DFT results

DFT (PBEsol) predicts that CdZn2Te3 [P3m1] has a volume of 29.9 Å³/atom.
DFT (PBE) gives scheelite-type KRuO4 (remark: doubtful) a density of states within about 0.4 eV of the Fermi level of 0.526 states/eV per atom and a spin polarisation near the Fermi level of 61.52 %.
r2SCAN meta-GGA predicts that a freestanding sheet of GeSSe (remark: doubtful) has an ionization energy of 5.79 eV.
DFT (PBEsol) gives a freestanding sheet of Ge2P2Te (-1.2% biaxial strain in its plane) a lowest optical phonon at the zone centre (negative if imaginary) of 15.52 cm⁻¹.
DFT (PBE) gives rhombohedral Sn2GeSi4 [R3m] (-0.5% biaxial strain in the (0001) plane) a density of states within about 0.4 eV of the Fermi level of 0.153 states/eV per atom, an energy relative to the unstrained cell of 0.607 meV/atom and a mean in-plane stress, positive in tension of -0.627 GPa.
r2SCAN+D3(BJ) predicts that orthorhombic AlB7P8 [Pmm2] (at 4 GPa) (remark: doubtful: the gap is so narrow that the bands may be crossed or inverted) has a calculated band gap of 0.07 eV.
r2SCAN meta-GGA predicts that B2 YZn [Pm-3m] (at 2 GPa) has a density of states within about 0.2 eV of the Fermi level of 0.910 states/eV per atom and a mean Fermi velocity of 3.772 10⁵ m/s.
GW (G₀W₀@PBEsol) gives CuPt-ordered In0.5Al0.5P [R3m] a calculated smallest direct gap of 2.100 eV. In experiments on In0.5Al0.5P (alloy, F-43m), the smallest direct gap is 2.61 eV (film, 6e+17 carriers per cm³, p-type cladding layer in laser structure, photoreflectance).
DFT (PBEsol) predicts that rhombohedral Cr2S3 (remark: not the ground state) has a largest spin moment on one atom of 2.970 μB. Experiment gives it an ordered moment of 1.82 μB (β, for Cr, 4.2 K, Cr III site).
DFT-LDA gives monoclinic ordered WReS2Te0.5Se1.5 [Pm] (at 2 GPa) a density of states within about 0.4 eV of the Fermi level of 0.387 states/eV per atom.
PBE+D3(BJ) gives BeCl2 [P-3m1] (+0.8% uniaxial strain along [1-100]) a volume of 17.4 Å³/atom. As measured, unstrained BeCl2 (Ibam) has a volume of 22.58 Å³/atom (diffraction).
SCAN gives orthorhombic WTiSi4 [Cmme] (remark: doubtful: it includes the strain energy of another functional's geometry) a formation energy of -0.32 eV/atom.
r2SCAN+SOC predicts that elpasolite Cs2LiLaCl6 (at 1.5 GPa) has a volume of 29.1 Å³/atom.
GFN1-xTB (tight binding) gives SiGe [Imm2] (+2% biaxial strain in the (001) plane) an energy relative to the unstrained cell of 8.431 meV/atom and a mean in-plane stress, positive in tension of 2.828 GPa.
rVV10 predicts that AlB3N4 [Amm2] (at 1.5 GPa) has a lattice constant a of 2.648 Å, a lattice constant b of 12.64 Å, a lattice constant c of 9.421 Å, a density of 2.432 g/cm³, a mean distance to the nearest neighbour of 1.517 Å and a shortest distance from N to its first shell of neighbours of 1.365 Å.
SevenNet-0+D3(BJ) (machine-learned potential) predicts that orthorhombic ordered MgS0.8Se0.2 [Imm2] has a shear modulus (Hill average) of 20.26 GPa, a Young's modulus (Hill average) of 54.18 GPa, a Poisson's ratio (Hill average) of 0.337, a longitudinal speed of sound in a polycrystal of 5.882 km/s, a transverse speed of sound in a polycrystal of 2.917 km/s and an elastic Debye temperature of 343.1 K.
rev-vdW-DF2 gives trigonal AuBNI [P3m1] a density of states within about 0.2 eV of the Fermi level of 0.260 states/eV per atom and a mean Fermi velocity of 2.299 10⁵ m/s.
DFT (PBEsol) predicts that BiFeS3 [R3m] has a formation energy of -0.18 eV/atom.
DFT (PBEsol) gives In6P5As [Cm] (+2% uniaxial strain along [001], other dimensions held) (remark: doubtful: the gap is so narrow that the bands may be inverted) a mean electron effective mass of 0.03 m_e.
DFT (PBEsol) predicts that cubic Fe3GaB [Pm-3m] (on the lattice of Fe3GaN) has a largest spin moment on one atom of 1.415 μB.
PET-MAD-S 1.6 (machine-learned potential) gives rhombohedral AgGaO2 [R-3m] (on the lattice of AgInO2) a shear modulus (Hill average) of 14.63 GPa, a Young's modulus (Hill average) of 40.31 GPa, an elastic constant C11 of 65.98 GPa, an elastic constant C12 of 55.91 GPa, an elastic constant C13 of 14.79 GPa and an elastic constant C33 of 213.6 GPa.
DFT (PBE) gives tetragonal Cs2CrCl4 [I4/mmm] (-1% biaxial strain in the (001) plane) a net magnetic moment of 0.57 μB/atom.
HSE06@PBE gives monoclinic ordered Ge2.5Si0.5N4 [Pm] (-1% uniaxial strain along [001]) a calculated smallest direct gap of 3.788 eV.
PBE+D3(BJ) gives 2H-TaS2 [P63/mmc] (at 1.5 GPa) a volume of 18.4 Å³/atom. Experiment gives TaS2 (P63/mmc) at ambient pressure a volume of 19.18 Å³/atom (diffraction).
DFT (PBE) gives monoclinic Cu4SiCO6 [C2] (at 4 GPa) a volume of 13.7 Å³/atom.
EAM (force field) gives trigonal AgCuAl [P3m1] (+1.2% uniaxial strain along [0001]) an energy relative to the unstrained cell of 0.976 meV/atom and a uniaxial stress, positive in tension of 1.694 GPa.
DFT (PBEsol) gives hexagonal BaAlPb [P-6m2] a bulk modulus of 35 GPa.
PET-OMat-S (machine-learned potential) predicts that orthorhombic Cu3In5Sn3Sb [Amm2] (remark: without LO-TO splitting) has a highest zone-center phonon frequency of 163 cm-1.
vdW-DF-cx predicts that tetragonal K2NaCl3 [I4/mmm] (-3% biaxial strain in the (001) plane, other dimensions held) has a calculated band gap of 5.32 eV.
SevenNet-l3i5 (machine-learned potential) gives tetragonal ordered Hf0.5Zr0.5NF [P-4m2] a volume of 11.5 Å³/atom.
DFT (PBE) gives ScInGa2O6 [R3] a calculated smallest direct gap of 2.990 eV.
DFT (PBEsol) gives tetragonal V2O2Te [I4_1md] a density of states within about 0.2 eV of the Fermi level of 0.868 states/eV per atom, a spin polarisation near the Fermi level of 70.62 % and a largest spin moment on one atom of 1.353 μB.